First-principles data

* ordered Ba0.5Sr0.5ZrO3 (P4/mmm), uniaxial [100] strain of +1.6%: PBEsol V/N 14.5 Å3/atom
* marshite (CuI), -1% (111) biaxial strain: rSCAN me* 0.18 m_e [expt.: unstrained CuI (F-43m): electron mass 0.3 m_e (quoted handbook value)]
* MgCd2Se3 (P63mc): AM05 Hill-averaged shear modulus GH 15.05 GPa, E_Hill 40.84 GPa, C11 68.98 GPa, C12 40.02 GPa, C13 34.19 GPa
* GeBi2Sb2Te7 (P-3m1): rev-vdW-DF2 lattice parameter a 4.351 Å, c-axis length 23.91 Å, density ρ 6.893 g cm⁻³, average nearest-neighbor distance 3.060 Å, min. Ge–1NN distance 3.017 Å, largest Ge–ligand distance in the first coordination shell 3.017 Å
* NaH2N (P42/ncm): MACE-MPA-0+D3(BJ) (machine-learned potential) (remark: doubtful: it relaxed to a cell whose proportions differ from the given one's by over 8%) ΔEf -0.48 eV/atom [expt.: NaH2N (Fddd): formation enthalpy -28.1 kcal/mol (single crystal, 298 K)]
* Ni (Cmcm): PET-OMat-S (machine-learned potential) energy relative to fcc 213.2 meV atom⁻¹
* TaAs (I41md), +0.5% (001) biaxial strain: MACE-MPA-0 (machine-learned potential) V/N 17.6 Å3/atom
* spinel CdCr2O4 (Fd-3m), spins ferromagnetic: PBEsol maximum local spin moment 2.849 μB
* WVSn2S8 (C2/m), +0.75% uniaxial strain along [010]: PBEsol largest Sn–ligand distance in the first coordination shell 2.641 Å, mean strain normal to the load axis -0.179 %
* YAlO3 (Imma), +2% biaxial strain in the (001) plane, other dimensions held: PBE reciprocal of the direction-averaged inverse hole effective mass 1.079 m_e
* β-GaS (P63/mmc): LDA Hill-averaged shear modulus GH 23.73 GPa, E_Hill 59.16 GPa, C11 125.7 GPa, C12 33.01 GPa, C13 12.19 GPa [expt.: C11 122 GPa (Brillouin scattering by Polian et al.), C12 33.4 GPa (Brillouin scattering by Polian et al.), C13 14.3 GPa (single crystal)]
* Hf5S2Se8 (P-3m1), P-3m1 order with 10% unlike pairs: PBE (remark: doubtful: it includes the strain energy of another functional's geometry) configurational energy (P3m1 ordering taken as zero) -0.059 meV atom⁻¹
* Nb2AsP (Imm2), -2.25% biaxial strain in the (001) plane: PBEsol V/N 16.0 Å3/atom
* VCuCl2F (C2/m): BLYP net magnetic moment μ 0.00 μB/atom
* ThCr2Si2-type LaPd2As2, +1% (001) biaxial strain: PET-OMAD-S (machine-learned potential) lowest optical phonon frequency at Γ (imaginary shown as negative) 27.29 cm-1
* MgTiO3 (R-3), cell parameters taken from CdTiO3: r2SCAN me* 3.80 m_e
* ordered Sc0.5In0.5N (R-3m): MACE-MPA-0 (machine-learned potential) (remark: without LO-TO splitting) highest Γ-point phonon frequency 495 cm-1
* ordered W0.5Mo0.5Se2, freestanding sheet, uniaxially strained by +2.4% along a shortest lattice vector: GFN1-xTB (tight binding) lowest optical phonon frequency at Γ (imaginary shown as negative) 85.17 cm-1
* LaAsIn2O6 (P-3m1): PBEsol me* 1.10 m_e
* CuAlO2 (I-42d): SevenNet-l3i5 (machine-learned potential) V/N 11.4 Å3/atom [expt.: CuAlO2 (R-3m): volume 10.04 Å³/atom (diffraction)]
* CoCu3Al5 (P2/m): PBEsol density of states within about 0.2 eV of the Fermi energy 0.446 states/eV per atom, spin polarisation of the electronic states near the Fermi level -13.71 %, maximum local spin moment 0.560 μB
* Ru3HgC (Pm-3m), on the lattice of Fe3HgC: LAK density of states within about 0.2 eV of the Fermi energy 1.098 states/eV per atom
* Ti2HfO5 (Cm), -2.4% (001) biaxial strain: GFN1-xTB (tight binding) (remark: doubtful: it relaxed to a cell whose proportions differ from the given one's by over 8%) density of states within about 0.4 eV of the Fermi energy 0.608 states/eV per atom, strain energy per atom -5.141 meV atom⁻¹, average in-plane normal stress (+ tensile, − compressive) 0.050 GPa
* monoclinic HfO2, -1% (010) biaxial strain: PBE (remark: doubtful) reciprocal of the direction-averaged inverse hole effective mass 3.036 m_e